Simulation summary

[SevenNet-l3i5 (machine-learned potential)] caesium niobate (CsNbO3) (R3m): atomic volume = 15.8 Å^3/atom; vs experiment: CsNbO3 (P21/c): volume = 18.67 Å³/atom (diffraction)
[LDA] HfPtSi (F-43m), ε_[001] = +1%, uniaxial: calculated Eg^dir = 2.064 eV
[HSE06] Ca3BN3 (P4/mmm): atomic volume = 14.7 Å^3/atom; vs experiment: volume = 14.78 Å³/atom (diffraction)
[SCAN+rVV10] cubic strontium titanium oxide (Pm-3m): atomic volume = 11.9 Å^3/atom; vs experiment: volume = 11.91 Å³/atom (diffraction)
[r2SCAN] Rb2LiIrBr6 (P-3m1): mass per unit volume = 4.624 g/cm3, ⟨dNN⟩ = 2.748 Å, a-axis lattice constant = 7.395 Å, length of lattice vector c = 6.442 Å, mean Rb-site bond distance (CN = 18) = 4.064 Å
[DD-RSH-CAM] SrCaMg4P2As2 (Cm): calculated band gap = 2.28 eV
[PBEsol] InAl4P5 (Imm2), strained +2.25% in shear between [100] and [001]: strain-induced change in total energy = 1.871 meV per atom, stress in shear = 1.250 GPa
[PBEsol] ZrVP (P-62m) (remark: without LO-TO splitting): top zone-centre optical mode = 415 cm⁻¹
[HSE06] InAu5Al (P4/mmm) (remark: doubtful: it includes the strain energy of another functional's geometry): formation energy = -0.22 eV atom⁻¹
[r2SCAN] HfTa2C2 (Immm): a-axis lattice constant = 3.208 Å, b-axis length = 4.337 Å, length of lattice vector c = 9.833 Å, mass per unit volume = 13.70 g/cm3, ⟨dNN⟩ = 2.199 Å, average distance from Ta to its 4 nearest neighbors = 2.176 Å
[DSH] Rb2LuBiS4 (P2/m), under 4 GPa: calculated Eg^dir = 3.552 eV
[PBEsol] Sr2CuS3 (Immm), keeping the Ba2CuS3 lattice: N(E) within ~0.2 eV of EF = 0.123 states/eV per atom
[r2SCAN+D3(BJ)] Cu3Sn2S2 (R-3m): N(E) within ~0.2 eV of EF = 0.418 states/eV per atom
[HSE06] HfTi2C (Cmmm): calculated band gap = 0.00 eV
[r2SCAN] ScAgHfS4 (Imma): lowest zone-center optical phonon frequency (negative if imaginary) = 55.49 cm⁻¹, κl,avg (300 K) = 2.669 W/(m K), average κL at 300 K (isotopically pure) = 2.677 W/(m K)
[PBEsol+SOC] Ba2MnO2Cl2 (I4/mmm) (remark: not the ground state): net magnetization = 0.67 μB/atom
[r2SCAN+D3(BJ)] Ga4Te3Se (P3m1): lowest zone-center optical phonon frequency (negative if imaginary) = 16.79 cm⁻¹
[BEEF-vdW] ZnMg (R-3m): N(E) within ~0.2 eV of EF = 0.426 states/eV per atom, direction-averaged ωp = 8.749 eV, basal-plane Drude plasma energy ħω_p = 8.945 eV, intraband plasma frequency ωp (E ∥ c) = 8.342 eV, direction-averaged resistivity scaling figure of merit (ρ0λ) = 8.004 10⁻¹⁶ Ω m², in-plane ρλ product = 7.745 10⁻¹⁶ Ω m²
[TPSSh] ScAgSe2 (P3m1), keeping the ScAgS2 lattice: calculated band gap = 1.47 eV
[MACE-MPA-0 (machine-learned potential)] MnFe2Ru (I4/mmm): atomic volume = 11.9 Å^3/atom
[RPA@r2SCAN] Cd2C3 (C2/m): formation energy = 0.83 eV atom⁻¹
[PET-OMAD-S (machine-learned potential)] Cd4SnSiO8 (F-43m): aggregate compressional wave velocity VP = 5.417 km/s, transverse wave speed cT in a polycrystalline solid = 2.366 km/s, Debye characteristic temperature from elastic data = 340.1 K
[PET-OMat-S (machine-learned potential)] LiVCoAl (F-43m): aggregate compressional wave velocity VP = 6.949 km/s, transverse wave speed cT in a polycrystalline solid = 4.032 km/s, Debye characteristic temperature from elastic data = 581.8 K
[MACE-MPA-0 (machine-learned potential)] CuAlSe2 (P42/m), +2.25% biaxial strain in the (001) plane: lowest zone-center optical phonon frequency (negative if imaginary) = 17.38 cm⁻¹
[PBEsol] BeZn3S4 (P-43m): hole conductivity effective mass (directional harmonic mean) = 0.453 m0, shear modulus (VRH average) = 40.21 GPa, Hill Young's modulus EH = 103.9 GPa, elastic stiffness coefficient c11 = 117.4 GPa, elastic stiffness coefficient c12 = 65.86 GPa
[r2SCAN] In3AlNAs3 (Cm), keeping the In3AlNP3 lattice (remark: without LO-TO splitting): top zone-centre optical mode = 520 cm⁻¹
[r2SCAN+D3(BJ)] monoclinic silicon arsenide, under 1.5 GPa: d_max from As to its first coordination shell = 2.393 Å, volume change = -4.915 %
[MACE-MPA-0 (machine-learned potential)] SrMg2Y (P4/mmm): lowest zone-center optical phonon frequency (negative if imaginary) = 76.26 cm⁻¹
[HSE06] BaZnAuGa2 (Imm2), keeping the BaMgAuGa2 lattice: N(E) within ~0.2 eV of EF = 0.405 states/eV per atom
[OFR2] Ti2NbSi2 (P4/mbm): formation energy = -0.76 eV atom⁻¹
[optB88-vdW] Ca2Fe2OS2F2 (I4/mmm): N(E) within ~0.2 eV of EF = 0.538 states/eV per atom, spin polarisation near the Fermi level = -30.05 %, max. atomic spin moment ms = 3.186 Bohr magnetons
[PBEsol] Y2AgO2 (I4/mmm): formation energy = -2.50 eV atom⁻¹